optB88-vdW run on W₂Mo₂S₃Te₅ (space group Pm) finished: m_e* = 0.73 m_0
HSEsol run on In₃AlGa₂P₃As₃ (space group P31m), +0.5% equibiaxial strain in (0001) finished: calculated E_gap = 0.58 eV
MACE-MPA-0 (machine-learned potential) run on W6AlSiC4 (space group P-6m2), +1% uniaxial strain along [1-100] finished: strain energy = 0.864 meV per atom, axial stress under uniaxial loading (tensile positive) = 2.293 GPa
DFT-PBE run on LuFeCrO4 (space group R3m), +3.6% uniaxial strain along [0001] finished: electronic density of states near the Fermi level (within about 0.2 eV) = 0.680 states/eV per atom, spin polarisation of the electronic states near the Fermi level = -60.92 %, highest spin magnetic moment among all atomic sites = 3.685 μB, axial stress under uniaxial loading (tensile positive) = 5.568 GPa
vdW-DF run on HgSnN₂ (space group P6̄m2) finished: average electron speed at the Fermi level = 2.626 10⁵ m/s
DFT-PBE run on Y₅Ni₂Bi (space group I4/mcm) finished: V/N = 25.1 Å³ per atom
PBE+D3(BJ) run on MgTe (space group Fm-3m), started as rocksalt finished: V/N = 25.4 Å³ per atom; vs expt.: MgTe (P63mc): volume 32.42 Å³/atom (diffraction)
DFT-PBEsol run on NbSiC₂ (space group P3m1) finished: V/N = 12.1 Å³ per atom
DFT (LDA) run on zinc blende GaP (space group F4̄3m), 3 GPa finished: V/N = 18.9 Å³ per atom; vs expt.: GaP (F-43m) at ambient pressure: volume 20.24 Å³/atom (diffraction)
LDA (VWN) run on TaAl (space group P6̄m2) finished: electronic density of states near the Fermi level (within about 0.2 eV) = 0.512 states/eV per atom, average electron speed at the Fermi level = 5.715 10⁵ m/s
MACE-MPA-0 (machine-learned potential) run on Fe₂PtNi (space group Cmmm), -1% equibiaxial strain in (010) finished: strain energy = 1.786 meV per atom, mean in-plane stress (negative in compression) = -2.266 GPa
DFT-PBEsol run on MnRuPtCo (space group P4mm), same cell size and shape as MnFePtCo finished: magnetization M = 1.38 μ_B/atom
MEAM (force field) run on MnFe2 (space group P-3m1) finished: V/N = 11.9 Å³ per atom
HSE06@PBE run on Hf₂GeSiO₈ (space group C2/m) finished: calculated E_gap = 3.56 eV
PET-MAD-S 1.6 (machine-learned potential) run on Ge₇Si (space group Pmm2), +1.5% equibiaxial strain in (100) finished: V/N = 23.0 Å³ per atom
DFT-PBEsol run on AlSc4N5 (space group I4/m), +1.5% uniaxial strain along [001], other dimensions held (remark: doubtful: the gap is so narrow that the bands may be inverted) finished: hole conductivity effective mass (directional harmonic mean) = 0.374 m_0
SevenNet-0 (machine-learned potential) run on YReRu₂Si₂ (space group Cmmm), -1% uniaxial strain parallel to [100] finished: V/N = 16.4 Å³ per atom
DFT-PBE run on Ta₂O₅ (space group Pmmn) finished: m_e* = 0.47 m_0
DFT (r2SCAN) run on NbMoN₂ (space group P6̄m2) finished: V/N = 10.4 Å³ per atom
MACE-MPA-0 (machine-learned potential) run on Sn2FeNbO6 (space group P4/mmm) finished: V/N = 13.2 Å³ per atom
DFT-PBEsol run on β-MoSi₂ finished: ρ_calc = 6.345 g cm⁻³, mean nearest-neighbour distance = 2.554 Å, a = 4.581 Å, c lattice constant = 6.573 Å, average of the 10 shortest interatomic distances from the Mo site = 2.612 Å; vs expt.: density 6.32 g/cm³ (β, CrSi2 type), a = 4.596, c = 6.55 Å (β, CrSi2 type)
PET-MAD-S 1.6 (machine-learned potential) run on In₂AsP (space group P2₁/m) finished: Debye temperature from elastic wave velocities = 256.2 K
GFN1-xTB (tight binding) run on Ti₃SiS₈ (space group C2/m) finished: electronic density of states near the Fermi level (within about 0.4 eV) = 0.475 states/eV per atom, VRH shear modulus G = 59.15 GPa, Young's modulus (Voigt–Reuss–Hill average) = 137.3 GPa
DFT-PBEsol run on Pd₅AlI₂, nanosheet, uniaxial ΔL/L_0 = +1.5% along the in-plane direction orthogonal to a shortest lattice vector finished: strain energy = 1.031 meV per atom, uniaxial membrane stress (negative in compression) = 1.139 N/m